Simulation summary

compound & space group & case & expt. & method & remark & result \\
\hline
Ba1 F5 Lu1 & P4/mmm, tetragonal & - & - & LDA & - & hole conductivity effective mass (directional harmonic mean) 2.536 m_e \\
Al1 Cu1 Ga1 Ni1 & F-43m, cubic & - & - & PBEsol & - & mean density of states in a window of roughly ±0.2 eV centred on E_F 0.229 states/eV per atom; Fermi velocity averaged over the Fermi surface 10.52 10⁵ m/s; G_H 47.87 GPa; E_VRH 130.2 GPa; c11 173.5 GPa; c12 144.8 GPa \\
Cu2 Mg1 Sc1 & P6_3/mmc, hexagonal & - & - & PET-OMat-S (machine-learned potential) & - & bulk modulus B_0 77 GPa \\
Ge1 O4 Zn2 & I-42m, tetragonal & - & Ge1 O4 Zn2 (R-3): refractive index = 1.769 (at 589 nm, middle principal value) & GAM & - & one-third of the trace of the high-frequency dielectric tensor 3.362; direction-averaged n(0) 1.833; double refraction (n_e − n_o) 0.018 \\
1T-SnSe2 & P-3m1 & +3% shear strain between [11-20] and [1-100] & - & optB88-vdW & without LO-TO splitting & highest Γ-point phonon frequency 226 cm^-1 \\
Cd1 Mg1 S1 Se1 & P3m1, trigonal & at 1.5 GPa & - & PBEsol & without LO-TO splitting & highest Γ-point phonon frequency 345 cm^-1 \\
Mg3 N2 & P6_3/mmc, hexagonal & -2.25% biaxial strain in the (0001) plane & - & PBEsol & - & wavenumber of the lowest-lying optical phonon at the Brillouin zone centre (negative if imaginary) 134.7 cm^-1 \\
SiGe & Amm2 & +4.5% shear strain between [100] and [001] & - & HSE06 & - & avg. NN distance r_NN 2.380 Å; shortest Si nearest-neighbour distance 2.360 Å; maximum first-shell Si–neighbour separation r_max 2.431 Å \\
open-framework Si (Si24) & - & +0.8% uniaxial strain along [010] & - & r2SCAN & - & elastic strain energy 0.817 meV/atom; uniaxial tensile stress (negative in compression) 1.509 GPa \\
As2 Hf1 Rh2 Zr1 & P-4m2, tetragonal & - & - & r2SCAN+rVV10 & - & average electron effective mass 0.65 m_e \\
HfPtNiGa & F-43m & - & - & PET-OMat-S (machine-learned potential) & - & wavenumber of the lowest-lying optical phonon at the Brillouin zone centre (negative if imaginary) 51.44 cm^-1 \\
Au1 C2 In1 Ti4 & P-6m2, hexagonal & - & - & PBEsol & without LO-TO splitting & highest Γ-point phonon frequency 640 cm^-1 \\
Co1 Pd1 Si1 & P4/nmm, tetragonal & - & - & PBEsol & - & mean density of states in a window of roughly ±0.4 eV centred on E_F 0.861 states/eV per atom \\
Ga2 In1 Sb3 & C222, orthorhombic & - & - & PET-MAD-S 1.6+D3(BJ) (machine-learned potential) & without LO-TO splitting & highest Γ-point phonon frequency 214 cm^-1 \\
Al3 O10 Si2 Y1 & Pnn2, orthorhombic & - & - & PBEsol & - & formation energy from the elements -3.00 eV per atom \\
Co3 N1 Pt1 & Pm-3m, cubic & - & - & r2SCAN+SOC & - & magnetic moment per atom 1.10 Bohr magnetons per atom \\
Sn2TaSe4Te2 & C2/m & - & - & r2SCAN+D3(BJ) & - & average volume per atom 27.6 Å³/atom \\
Mn1 Pt2 & Immm, orthorhombic & - & - & HSE12s & not the ground state & mean density of states in a window of roughly ±0.2 eV centred on E_F 0.430 states/eV per atom; electron spin polarization in an energy window around E_F -25.40 %; largest local spin magnetic moment μ_spin 4.511 μB \\
AgAuTlBiCl6 & R3 & - & - & PBEsol & doubtful & cell parameter along the c axis 18.85 Å \\
Pt6 Ta1 V1 & Cmmm, orthorhombic & - & - & r2SCAN & - & average volume per atom 15.2 Å³/atom \\
As1 Mn5 & Cmmm, orthorhombic & on the lattice of Co5As & - & PBEsol & doubtful & avg. NN distance r_NN 2.405 Å; average of the 12 shortest interatomic distances from the Mn site 2.471 Å \\
Bi1 In1 O3 & R-3, rhombohedral & - & - & HSE06 & - & calculated band gap 2.85 eV \\
PtN2O2 & R-3m & at 3 GPa & - & rVV10 & - & wavenumber of the lowest-lying optical phonon at the Brillouin zone centre (negative if imaginary) 89.03 cm^-1 \\
TaNbCN & Imm2 & - & - & r2SCAN & - & average volume per atom 11.1 Å³/atom \\
Al1 Fe2 Si1 & P4/mmm, tetragonal & - & - & HSE06 & - & mean density of states in a window of roughly ±0.2 eV centred on E_F 0.262 states/eV per atom; Fermi velocity averaged over the Fermi surface 6.258 10⁵ m/s; G_H 160.0 GPa; E_VRH 392.5 GPa; c11 471.7 GPa; c12 127.1 GPa \\
Au3 Cu1 Ni6 Zn2 & C2/m, monoclinic & - & - & r2SCAN & doubtful & ω_max(Γ) of the simulation cell 244.6 cm^-1; enthalpy of mixing ΔH_mix from the P4/mmm end members Ni2AuZn and Ni2AuCu 6.976 meV/atom \\
Lu1 O8 Sc1 Ta2 & P2, monoclinic & - & - & r2SCAN & - & average volume per atom 12.1 Å³/atom \\
CaWO4 & I41/a & -2% uniaxial strain along [001] & unstrained CaWO4 (I41/a): volume = 13.03 Å³/atom (diffraction) & MACE-MPA-0 (machine-learned potential) & - & average volume per atom 13.6 Å³/atom \\
CsRbH2 & R3m & - & - & HSE06 & - & bulk modulus B_0 11 GPa \\
Na3PSe3S & R3m & - & - & PBEsol & - & average electron effective mass 0.55 m_e \\
Cd1 O2 Zn1 & P4/mmm, tetragonal & - & - & vdW-DF2 & - & mean density of states in a window of roughly ±0.2 eV centred on E_F 0.160 states/eV per atom; Fermi velocity averaged over the Fermi surface 2.259 10⁵ m/s \\
As1 In6 P3 Sb2 & P3m1, trigonal & - & - & HSE06 & - & calculated band gap 0.00 eV \\